DFT results

Formula; Space group; System; experimental value; Theory; Remark; Result
LiSc2BiO6; R3; -2.25% biaxial strain in the (0001) plane; -; r2SCAN+rVV10+SOC; -; volume 11.5 Å³/atom
Mg4SSe3; Pmn21, #31; -; -; r2SCAN; -; volume 25.2 Å³/atom
ScGaO3; C2/c, #15; -; -; r2SCAN; -; hole effective mass mh* harmonically averaged over directions 2.301 m0
SbI5; P-1; at 6 GPa; -; rev-vdW-DF2; -; volume 32.3 Å³/atom
C8H10N2; P21/c; -; -; LDA; -; calculated minimum direct energy gap 5.923 eV
TiCu2Al4; R-3m, #166; -; -; r2SCAN; -; formation energy from the elements -0.30 eV/atom
Mo3S3Se2Te; P3m1, #156; -; -; rev-vdW-DF2; -; formation energy from the elements -0.75 eV/atom
Zr3O; R-3c, #167; +0.75% uniaxial deformation along [11-20]; -; LDA; -; "DOS near EF (about ±0.2 eV) 0.444 states/eV per atom; ΔE vs. the undeformed cell 0.431 meV atom⁻¹; stress along the uniaxial loading direction (positive for tension) 1.026 GPa"
Nb4Pt2In5; P2/m, #10; -; -; r2SCAN; -; formation energy from the elements -0.26 eV/atom
Rb2Al2Se3S; P1; at 4 GPa; -; HSE06; -; "longest center-to-vertex distance in the Al coordination polyhedron 2.372 Å; volumetric strain -17.03 %"
Ti5CuAl4; P4/mmm, #123; -; -; EAM (force field); -; bulk elastic modulus 77 GPa
LiFeSn2O6; R3, #146; spin spiral, turn angle 120°; -; PBEsol; -; magnetic moment 0.00 μ_B/atom
Hf3W; Immm, #71; -; -; r2SCAN; -; bulk elastic modulus 130 GPa
Nb4Zn3; P6/mmm; -; -; PBEsol; -; formation energy from the elements -0.14 eV/atom
Tm2PdPtBi2; P-4m2, #115; -; -; PBEsol; -; "spin polarization P close to the Fermi level -87.97 %; largest on-site spin moment 1.469 μB"
TaNi7; P-6m2, #187; -; -; EAM (force field); -; "shear modulus (VRH average) 79.10 GPa; polycrystalline Young's modulus (Hill) 207.4 GPa; stiffness matrix element C11 327.8 GPa; stiffness matrix element C12 149.9 GPa; stiffness matrix element C13 104.0 GPa; stiffness matrix element C33 287.7 GPa"
BaAl2GeO6; R-3, #148; -; -; r2SCAN; -; bulk elastic modulus 123 GPa
HfCr2N; Cmmm, #65; -; -; BLYP; -; "DOS near EF (about ±0.2 eV) 0.975 states/eV per atom; ⟨vF⟩ 2.125 10⁵ m/s"
MgHf2Ni9; P4/mmm, #123; (001) in-plane biaxial strain of +1.6%; -; BEEF-vdW; -; magnetic moment 0.07 μ_B/atom
NaAlSiTe4; I-4, #82; -; -; r2SCAN; -; formation energy from the elements -0.51 eV/atom
As3Al5N7P; P3m1; on the lattice of In3Al5N7P; -; PBEsol; -; DOS near EF (about ±0.4 eV) 0.147 states/eV per atom
C3H6O; P21/c, #14; at 6 GPa; C3H6O (P21/c) at ambient pressure: volume 8.06 Å³/atom (293 K, diffraction); r2SCAN+rVV10; -; volume 6.3 Å³/atom
TiPt3Zn2; P4/mmm, #123; -; -; RPA@r2SCAN; doubtful: it includes the strain energy of another functional's geometry; formation energy from the elements -0.76 eV/atom
SnO2; C2/m, #12; -; SnO2 (P42/mnm): band gap 3.6 eV (300 K, optical); r2SCAN; -; calculated band gap 2.04 eV